Computed values

Q: What does AM05+SOC give for tetragonal Hg₂PoTe (P4/mmm)?
A: The calculated band gap is 0.00 eV.

Task: estimate the LDA+U result for wolframite-type nickel molybdate (-3% biaxial strain parallel to (001)).
Answer: calculated band gap 1.28 eV
As measured, unstrained NiMoO4 (P2/c) has a band gap of 1.7 eV (polycrystal, 295 K, optical reflectance edge).

Q: What does mBEEF give for B2 rhodium aluminide (Pm-3m) (+0.75% biaxial strain parallel to (001))?
A: The calculated band gap is 0.00 eV.

Q: What does GGA-PBEsol give for monoclinic CrMgF₅ (C2/c) (spin spiral, turn angle 90°)?
A: The calculated band gap is 1.44 eV.

Task: estimate the GLLB-SC result for O3-NaCoO2 (R-3m) (+1% uniaxial strain along [1-100], other dimensions held).
Answer: calculated band gap 2.42 eV

Q: What does rSCAN give for monoclinic MnY₂Mg₂S₆ (C2/m)?
A: The calculated band gap is 1.47 eV.

Task: estimate the DSH result for rhombohedral CaSrCsO₆I (R3).
Answer: calculated band gap 6.49 eV

Q: What does HSE06 hybrid DFT give for tetragonal MnScGe (P4/nmm)?
A: The calculated band gap is 0.00 eV.

Q: What does GW (G0W0 from r²SCAN) give for orthorhombic CS₂ (carbon disulfide) (Cmce)?
A: The calculated band gap is 6.23 eV.

Task: estimate the GGA-PBEsol result for o-Ni₄B₃ (pressurized to 9 GPa).
Answer: calculated band gap 0.00 eV

Q: What does HSE06+D3(BJ) give for C11H6ClO3P (P-1)?
A: The calculated band gap is 3.39 eV.

Q: What does TPSS give for WC-type tantalum carbide?
A: The calculated band gap is 0.00 eV.

Task: estimate the r2SCAN meta-GGA result for monoclinic RuW₃Ta₄ (C2/m).
Answer: calculated band gap 0.00 eV

Q: What does TM give for hexagonal ZnAu₅ (P-62m)?
A: The calculated band gap is 0.00 eV.

Task: estimate the HSE12s result for TaMnSe5 (P21/m) (remark: not the ground state).
Answer: calculated band gap 0.00 eV

Q: What does DFT-LDA give for anti-La2O3-type magnesium nitride?
A: The calculated band gap is 1.98 eV.
Experimentally, Mg3N2 (anti-bixbyite, Ia-3) has a band gap of 2.8 eV.

Q: What does r²SCAN+SOC give for RuSn2 (I4/mcm)?
A: The calculated band gap is 0.00 eV.

Q: What does HSE12 give for double perovskite NbCoSr₂O₆ (Fm-3m)?
A: The calculated band gap is 4.30 eV.

Task: estimate the PBEsol+SOC result for trigonal Al₃Ni₂Ru₄Ti₃ (P3m1).
Answer: calculated band gap 0.00 eV

Task: estimate the HSE06 hybrid DFT result for tetragonal Pd₆ZnHf (P4/mmm).
Answer: calculated band gap 0.00 eV

Q: What does MS-PBEl give for monoclinic Mn₂Y₂CSi₂ (C2/m) (magnetic ordering: ferromagnetic)?
A: The calculated band gap is 0.00 eV.

Q: What does HSE06 hybrid DFT give for orthorhombic ZnHgCd₂Se₄ (Ima2)?
A: The calculated band gap is 1.13 eV.

Task: estimate the HSE06 hybrid DFT result for GeHf4C4Sn (I-4) (on the lattice of GeTa4C4Sn).
Answer: calculated band gap 1.01 eV

Q: What does HSEsol give for tetragonal SiGe₄C₃ (I-42m)?
A: The calculated band gap is 1.00 eV.

Task: estimate the HISS result for trigonal Ni₄ZrHf (P-3m1).
Answer: calculated band gap 0.00 eV

Q: What does HSE06 hybrid DFT give for CsLaSn2O6 (P4/mmm)?
A: The calculated band gap is 2.52 eV.

Task: estimate the HSE06 hybrid DFT result for tetragonal PtCoIr₂ (P4mm) (parallel (FM) spin order).
Answer: calculated band gap 0.00 eV

Task: estimate the r2SCAN meta-GGA result for tetragonal Ga₂ZnAu₉ (P4/mmm).
Answer: calculated band gap 0.00 eV

Task: estimate the HSE06 hybrid DFT result for dolomite MgCaC₂O₆ (R-3) ([11-20] axis strained uniaxially by -0.8%).
Answer: calculated band gap 7.20 eV

Task: estimate the GGA-PBEsol result for orthorhombic SnNa₂Cl₄ (Cmmm) (with the lattice vectors of Na₂SnBr₄).
Answer: calculated band gap 2.72 eV

Q: What does r2SCAN meta-GGA give for In2Ga2ZnCuO8 (Pm) (-2% uniaxial strain along [010]) (remark: doubtful: the gap is so narrow that the bands may be crossed or inverted)?
A: The calculated band gap is 0.06 eV.

Q: What does DFT-LDA give for cubic Rh₃Ti (Pm-3m) (+1.8% shear, axes [110] and [001])?
A: The calculated band gap is 0.00 eV.
Experiment gives unstrained Rh3Ti (Pm-3m) a band gap of 0 eV (a metal, no gap).